Calculated properties

[PET-OMAD-S (machine-learned potential)] GaIn2N3 (P-3m1), on the lattice of AlIn2N3: bulk modulus K = 211 GPa
[PBE] Eu3GaO (Pm-3m): bulk modulus K = 50 GPa
[rigid-ion Morse (force field)] normal spinel Mg₂SnO₄: bulk modulus K = 148 GPa
[LDA] RuCoGa2 (Fm-3m): bulk modulus K = 219 GPa
[MACE-MPA-0 (machine-learned potential)] HfTaN (Pmn2₁), ordered Pmn21 structure with 42% unlike-atom pairs: bulk modulus K = 223 GPa
[WC] HgSe₂ (Pa3̄): bulk modulus K = 65 GPa
[PBE] B2 MgLu (Pm-3m): bulk modulus K = 46 GPa
[PET-OMat-S+D3(BJ) (machine-learned potential)] Sb₆S₂Se₃Te₄ (Cm): bulk modulus K = 31 GPa
[PBE] face-centered cubic Pd: bulk modulus K = 170 GPa [lab value: bulk modulus = 181 GPa]
[MACE-MPA-0 (machine-learned potential)] Nb3CN2 (P-3m1): bulk modulus K = 325 GPa
[PBE] CsRbTiCl₆ (F4̄3m): bulk modulus K = 10 GPa
[Stillinger-Weber (force field)] CdZnSSe (R3m): bulk modulus K = 68 GPa
[PBE] Ga5Sc3N8 (P3m1): bulk modulus K = 152 GPa
[MACE-MPA-0 (machine-learned potential)] Ga₄Al₂P₅Sb (Cm): bulk modulus K = 79 GPa
[PET-OMat-S (machine-learned potential)] CoPdNi₂ (R3m): bulk modulus K = 183 GPa
[PBEsol] Hf₂SnGeO₈ (Cmm2): bulk modulus K = 217 GPa
[PBEsol] Ti₆ZnSn (P6̄m2): bulk modulus K = 123 GPa
[PET-OMat-S (machine-learned potential)] Si3P4 (P31c): bulk modulus K = 63 GPa
[PET-MAD-S 1.6 (machine-learned potential)] Sc₃InN₄ (R3̄m): bulk modulus K = 195 GPa
[MACE-MPA-0 (machine-learned potential)] Ag₅Cl₄Br (C2/m): bulk modulus K = 41 GPa
[SevenNet-0 (machine-learned potential)] AgNiCu₂ (Cm): bulk modulus K = 134 GPa
[PET-MAD-S 1.6 (machine-learned potential)] TaNbN₂ (P3m1): bulk modulus K = 239 GPa
[AM05] LiLaCdSb₂ (Pmmm): bulk modulus K = 53 GPa
[PET-OMat-S (machine-learned potential)] WMoN₂ (P6₃/mmc): bulk modulus K = 369 GPa